Computed values

InSnSeCl [Pmn21] was studied in vdW-DF3-opt2, where its atomic volume equals 28 Å³/atom.
Within r2SCAN, SnF2 [P-421m] is found to have an atomic volume of 22 Å³/atom. Measurements on SnF2 (P212121) find a volume of 18.11 Å³/atom (diffraction).
Within PBEsol, AlAcSrO4 [I4mm, tetragonal] is found to have an atomic volume of 13 Å³/atom.
Ti3B2N2 [R-3m, rhombohedral] was studied in r2SCAN, where its atomic volume equals 9 Å³/atom.
Li4Tl3Pb [Im-3m] was studied in r2SCAN, where its atomic volume equals 21 Å³/atom.
Te2I (ditellurium iodide) [Pmmm, orthorhombic] was studied in optB86b-vdW, where its atomic volume equals 34 Å³/atom. Experimentally, Te2I (Pnma) has a volume of 35.98 Å³/atom (diffraction).
Within PBE, BeCu2Zr [Fm-3m, cubic] is found to have an atomic volume of 14 Å³/atom.
AgSr2PI2 [P6_3/mmc, hexagonal] was studied in r2SCAN+rVV10, where its atomic volume equals 33 Å³/atom.
KLaS2 (potassium lanthanum sulfide) [R-3m, rhombohedral] was studied in r2SCAN, where its atomic volume equals 29 Å³/atom. In experiments on it, the volume is 28.79 Å³/atom (300 K, diffraction).
Within r2SCAN, Rb2GeIBr3 [Cm, monoclinic] is found to have an atomic volume of 39 Å³/atom.
Within r2SCAN, Ta3Li4Na5S12 [P2/c, monoclinic] is found to have an atomic volume of 19 Å³/atom.
Within r2SCAN, In2MoTi2Li [P4/mmm, tetragonal] is found to have an atomic volume of 18 Å³/atom.